Computed values

| compound | space group | system | measured | method | remark | result |
|---|---|---|---|---|---|---|
| Ti4NbW3Cu4 | #38 | - | - | MACE-MPA-0 (machine-learned potential) | - | volume per atom 15.1 Å³/atom |
| beta-InSe | P63/mmc | started as P63/mmc | band gap 1.34 eV (single crystal, 17 K, optical absorption edge) | r2SCAN+SOC | - | calculated Eg (direct) 0.854 eV |
| Mo3Pd2 | #139 | - | - | SCAN | doubtful: it includes the strain energy of another functional's geometry | heat of formation 0.06 eV atom⁻¹ |
| Ga3AsSeS2 | Cm | - | - | r2SCAN+rVV10 | - | hole effective mass mh* harmonically averaged over directions 0.409 m0 |
| C14 TaCo2 | #194 | - | TaCo2 (Fd-3m): volume 12.59 Å³/atom (diffraction) | PET-OMat-S (machine-learned potential) | - | volume per atom 12.6 Å³/atom |
| Zr4O2SbS | #187 | sheared by +1.5% between the [0001] and [1-100] axes | - | hybrid DFT (HSE06) | - | calculated bandgap energy 0.00 eV |
| Zr5Te4 | #87 | uniaxial strain ∥ [100]: +3% | unstrained Zr5Te4 (I4/m): volume 24.74 Å³/atom (293 K, diffraction) | DFT (r2SCAN) | - | volume per atom 25.7 Å³/atom |
| Ti4CoAg | #123 | - | - | MACE-MPA-0 (machine-learned potential) | - | volume per atom 15.8 Å³/atom |
| HfZr2Ti2O10 | #160 | - | - | hybrid DFT (HSE06) | - | calculated bandgap energy 3.32 eV |
| Hf3NbC2Si2 | #156 | uniaxial strain ∥ [1-100]: +4.5% | - | DFT-PBEsol | - | volume per atom 15.1 Å³/atom |
| SrAu2Ga2 | P4/nmm | at 1 GPa | - | MS-PBEl | - | electronic density of states near the Fermi level (within about 0.2 eV) 0.422 states/eV per atom |
| In7GaTe3Se5 | #156 | external pressure of 3 GPa | - | HSE06+D3 | - | volume per atom 28.7 Å³/atom |